| Formula | Symmetry | Case | measured | Method | Remark | Result |
|---|---|---|---|---|---|---|
| NbO8Zr3 | Pmmm | - | - | MACE-MPA-0 (machine-learned potential) | - | ΔHf -3.2 eV per atom |
| Li2PbSn | Fm-3m | - | - | GGA-PBE | - | mass density 6.522 g/cm³; average nearest-neighbour interatomic distance 3.040 Å; cell parameter a 7.021 Å; ⟨d⟩ from the Pb site to its 8 NNs 3.040 Å |
| Ag3Cu2NiSn2 | R3m | - | - | SevenNet-l3i5 (machine-learned potential) | without LO-TO splitting | top zone-centre optical mode 164 cm⁻¹ |
| B2CrO6Sc | R-3 | - | - | PBE+U | - | cell volume per atom 10 Å^3/atom |
| Ba2ClF2I | P4mm | - | - | GGA-PBEsol | - | low-frequency dielectric constant 9 |
| FeGa4 | Im-3m | - | - | PBE+rVV10L | doubtful | max. Γ phonon freq. (computed cell) 329.9 cm⁻¹; ν (Hill average) 0.271; polycrystalline longitudinal sound velocity 5.080 km s⁻¹; speed of sound (shear waves, polycrystal) 2.846 km s⁻¹; θD from elastic constants 367.4 K |
| vanadium(II) chloride | C2/m | +2.25% biaxial strain in the (001) plane | - | PBE+D3(BJ) | - | largest V–ligand distance in the first coordination shell 2.476 Å; perpendicular strain ε⊥ along the (001) normal -1.817 % |
| C2Cr6GeZn | P4/mmm | - | - | LAK | doubtful: it includes the strain energy of another functional's geometry | ΔHf 0.5 eV per atom |
| HgZnS2 | P3m1 | at 1 GPa | - | GGA-PBEsol | - | directionally averaged hole effective mass (harmonic mean) 0.183 m0 |
| Ce2O8SiSn | I-4m2 | -2% biaxial strain in the (110) plane | - | GGA-PBE | - | calculated lowest direct bandgap 1.435 eV |
| ilmenite-type magnesium metastannate | R-3 | - | - | rigid-ion Morse (force field) | - | polycrystalline shear modulus in the Voigt-Reuss-Hill approximation 68.84 GPa; VRH Young's modulus 179.1 GPa; C11 286.4 GPa; C12 115.7 GPa; C13 84.22 GPa; C33 225.6 GPa |
| Ag2ClH2P | Amm2 | at 3 GPa | - | DFT-LDA | - | calculated band gap Eg 0.0 eV |
| Th2Cu | I4/mcm | - | - | PET-OMat-S (machine-learned potential) | without LO-TO splitting | top zone-centre optical mode 132 cm⁻¹ |
| Ag5CuIn2 | Pmm2 | - | - | GGA-PBE | - | cell volume per atom 18 Å^3/atom |
| B4NP3 | R3m | - | - | PET-MAD-S 1.6 (machine-learned potential) | - | compression modulus 193 GPa |
| FeMnNi3Pd3 | P-4m2 | -0.5% biaxial strain in the (001) plane | - | GGA-PBEsol | - | cell parameter a 3.661 Å; length of lattice vector c 7.446 Å; mass density 10.09 g/cm³; average nearest-neighbour interatomic distance 2.545 Å; minimum first-shell coordination distance d_min of Mn 2.588 Å; largest Mn–ligand distance in the first coordination shell 2.701 Å |
| Cd3STe2 | Cm | -2.4% biaxial strain in the (001) plane | - | Stillinger-Weber (force field) | - | cell volume per atom 30 Å^3/atom |
| PtSi2Ti | P2_1/m | +0.75% biaxial strain in the (001) plane | - | r²SCAN | - | electronic density of states near the Fermi level (within about 0.2 eV) 0.292 states/eV per atom |
| NbP2Ta | Cm | +0.8% biaxial strain in the (010) plane | - | PET-OMat-S (machine-learned potential) | - | cell volume per atom 16 Å^3/atom |
| tetragonal lead titanate | - | - | volume 12.62 Å³/atom (298 K, diffraction) | GGA-PBEsol | - | cell volume per atom 13 Å^3/atom |
| HgMnNi2 | Fm-3m | - | - | GGA-PBEsol | - | electronic density of states near the Fermi level (within about 0.2 eV) 0.682 states/eV per atom; Fermi-surface average of vF 4.247 10⁵ m/s; spin polarization ratio near the Fermi energy -39.90 %; maximum spin magnetic moment on a single atom 3.548 Bohr magnetons |
| Ge6SiSn | Cm | +1.5% biaxial strain in the (001) plane | - | GGA-PBEsol | - | largest Sn–ligand distance in the first coordination shell 2.629 Å; perpendicular strain ε⊥ along the (001) normal -1.031 % |
| SnGe3 | P63mc | -1.5% uniaxial strain along [0001] | - | r²SCAN | - | cell parameter a 4.183 Å; length of lattice vector c 13.49 Å; mass density 5.469 g/cm³; average nearest-neighbour interatomic distance 2.493 Å; minimum first-shell coordination distance d_min of Ge 2.430 Å; largest Ge–ligand distance in the first coordination shell 2.644 Å |
| O6RuSr2Zr | I4/m | +3.6% biaxial strain in the (001) plane | - | HSE | - | maximum spin magnetic moment on a single atom 1.584 Bohr magnetons |
| NiPt | R-3m | +2% biaxial strain in the (0001) plane | unstrained Ni0.5Pt0.5 (alloy, Fm-3m): saturation moment per atom 0.22 μB (average moment per atom) | DFT-LDA | - | net spin moment 0.5 μB/atom |
| K2CrVF10 | Pmc21 | - | - | PBE+U | - | ΔHf -3.0 eV per atom |
| ZrNbC | P2/m | on the lattice of TaNbC | - | GGA-PBE | - | electronic density of states near the Fermi level (within about 0.2 eV) 0.688 states/eV per atom |
| GePdPtSi | P2_1/m | -1% biaxial strain in the (100) plane | - | TPSS | - | electronic density of states near the Fermi level (within about 0.2 eV) 0.258 states/eV per atom; strain energy 2.179 meV atom⁻¹; avg. in-plane stress (+ = tension) -2.203 GPa |
| LiInO2 | P63/mmc | - | - | r²SCAN | - | mass density 4.719 g/cm³; average nearest-neighbour interatomic distance 1.880 Å; cell parameter a 3.293 Å; length of lattice vector c 11.53 Å; closest interatomic contact involving indium 2.201 Å |
| YPtSb | F-43m | - | volume 23.05 Å³/atom (diffraction) | GGA-PBEsol | - | cell volume per atom 23 Å^3/atom |
| CuZr | Pm-3m | - | - | GGA-PBE | - | electronic density of states near the Fermi level (within about 0.2 eV) 1.364 states/eV per atom; Fermi-surface average of vF 2.973 10⁵ m/s |
| O8SnW3 | R-3 | - | - | GGA-PBEsol | - | ΔHf -1.7 eV per atom |